First-principles data

[DFT (PBEsol)] Ga₂InSb₃ [I4̄m2], (1 0 0) surface, film 8.8 angstroms in thickness: ionisation energy = 4.50 eV
[r2SCAN+D3(BJ)] ZnPS₃ [C2/m], 2D form, 3-layer slab: ionisation energy = 6.29 eV
[DFT (PBE)] Pb2SeTe [R-3m], (11-20) surface, 8.9 Å film: ionisation energy = 4.69 eV
[PBE0@PBE] AgCl, slab model of the (001) surface, roughly 11 Å in thickness, outermost Ag sites occupied by Li: ionisation energy = 6.83 eV
[DFT (r2SCAN)] CdCl₂, point defect S_Cl in a sheet, sublattice concentration 1/24 (remark: doubtful): ionisation energy = 7.81 eV
[HSE06@PBE] AlGaN₂ [Pmn2₁], (1 0 0) surface, film 6.3 angstroms in thickness: ionisation energy = 6.75 eV
[rev-vdW-DF2] HfSSe [C2/m], 2D form, 1 ML: ionisation energy = 6.09 eV
[DFT (PBE)] WSSe, point defect P_S in a sheet, sublattice concentration 1/12 (remark: doubtful): ionisation energy = 5.03 eV
[PBE+D3] GaSe, 2D form: ionisation energy = 5.80 eV
[PBE+D3(BJ)] cubic GaP, (1 1 0) surface, film 5.8 angstroms in thickness: ionisation energy = 5.38 eV [measured: ionisation energy 6.01 eV ((110) face)]
[DFT (PBE)] 1T-HfS₂ [P3̄m1], 2D form, 2-layer slab: ionisation energy = 6.37 eV
[DFT-LDA] ZrHfO₄ [P2₁/m], (0 1 0) surface, film 7.2 angstroms in thickness: ionisation energy = 6.19 eV
[PBE+D3(BJ)] CuPt-ordered InGaSb2 [R3m], (11-20) surface, 8.9 Å film: ionisation energy = 4.56 eV
[HSE06@PBE] β-TaNO [P21/c], (001) surface, 10.1 Å film: ionisation energy = 7.61 eV
[DFT-LDA] Sb3GaSe4Te2 [Cm], sheet, 1 layer (remark: doubtful): ionisation energy = 4.82 eV
[PBE+D3(BJ)] LiCl [P63mc], (10-10) surface, 3.4 Å film: ionisation energy = 7.88 eV